Computed values

r2SCAN run on intermetallic La₄Pd₃Rh (space group Cm) finished: cell volume per atom = 25.0 Å3/atom
PBEsol run on Li2CaBr4 (space group C2/m) finished: cell volume per atom = 27.8 Å3/atom
MS-B86bl run on scandium ruthenium selenide (Sc₆RuSe₂) (space group P6̄2m) finished: cell volume per atom = 20.5 Å3/atom
N12 run on NbPd7 (space group Fmmm) finished: cell volume per atom = 15.0 Å3/atom
r2SCAN run on intermetallic Zn₄InGaMg₂ (space group P1̄) finished: cell volume per atom = 17.9 Å3/atom
PBEsol run on HgFr₂F₂Cl₂ (space group I4/mmm) finished: cell volume per atom = 28.2 Å3/atom
PBEsol run on Bi₂La₄AsTe (space group P2/m) finished: cell volume per atom = 32.8 Å3/atom
PET-OMat-S (machine-learned potential) run on MnFe2CoNi2 (space group P4mm) finished: cell volume per atom = 11.0 Å3/atom
SevenNet-l3i5 (machine-learned potential) run on L12 Pt₃Mn finished: cell volume per atom = 15.2 Å3/atom [measured: volume = 14.80 Å³/atom (diffraction)]
r2SCAN run on intermetallic Sr₂La₂MgIn₃ (space group R3m) finished: cell volume per atom = 32.4 Å3/atom
PBEsol run on BeHgZnS3 (space group Imm2) finished: cell volume per atom = 19.2 Å3/atom
OFR2 run on MgHgZn2Se3S (space group Cm) finished: cell volume per atom = 23.9 Å3/atom
SG4 run on Co₃Si₂Ge₂ (space group Cm) finished: cell volume per atom = 12.9 Å3/atom
PBEsol run on ordered CdS₀.₅Se₀.₅ (space group P3m1) finished: cell volume per atom = 26.5 Å3/atom
r2SCAN+D4 run on MgCu2Zn4 (space group I4/mmm) finished: cell volume per atom = 14.0 Å3/atom
r2SCAN run on NaLuS2 (space group R-3m) finished: cell volume per atom = 21.6 Å3/atom [measured: volume = 21.49 Å³/atom (293 K, diffraction)]